Calculated properties

Formula  Symmetry  measured  Functional  Remark  Result
rock-salt MgS  Fm3̄m  refractive index = 2.268 (at 589 nm, 298 K)  revPBE  of the electrons alone, at long wavelengths  index of refraction 2.31; refractive index anisotropy (Δn) 0.000
NaCl-type YbP  -  ordered moment = 0.79 μB (for Yb)  revPBE  -  Yb spin moment 0.00 Bohr magnetons
zircon ErVO₄  -  -  RPBE  -  ΔEf -2.91 eV per atom
cubic Ba₄Ag₃Ge₂₀  Pm3̄n  a = 10.847 Å (clathrate type I, 298 K)  r2SCAN+rVV10  -  lattice constant a 10.826 angstrom
alpha-Sm  R3̄m  volume = 33.12 Å³/atom (diffraction)  r2SCAN meta-GGA  -  atomic volume 34.5 Å³ per atom
orthorhombic La₃Ni  Pnma  formation enthalpy = -52.1 kJ/mol  PET-OMat (a learned potential that was trained on PBE), at its own relaxed structure and not DFT's  -  ΔEf -0.19 eV per atom
MgTe2O5  Pbcn  -  r2SCAN0  -  ΔEf -1.56 eV per atom
hexagonal YAuGe  P6₃mc  Debye temperature = 289 K (calorimetric, T^3 term of the low-temperature specific heat)  r2SCAN0  -  characteristic Debye temperature Θ 302 K
wolframite-type MgMoO₄  -  MgMoO4 (C2/m): optical gap = 4.97 eV (the energy at which the edge's Urbach tails converge, from 100 to 500 K, by optical absorption, on a single crystal)  HSEsol  -  theoretical smallest direct band-gap energy Eg,dir 4.13 eV
α-Co  P6₃/mmc  saturation moment per atom = 1.715 μB (hexagonal, near 0 K)  LAK  -  magnetic moment 1.84 μ_B/atom
Cs2AgBiBr6  Fm-3m  Cs2AgBiBr6 (Fm-3m): smallest direct gap = 2.5 eV (film, optical absorption)  r2SCAN-L  -  theoretical smallest direct band-gap energy Eg,dir 2.58 eV
B33 HfPt  -  formation enthalpy = -226 kJ/mol (experimental value quoted from Gachon et al.)  SCAN  -  ΔEf -1.38 eV per atom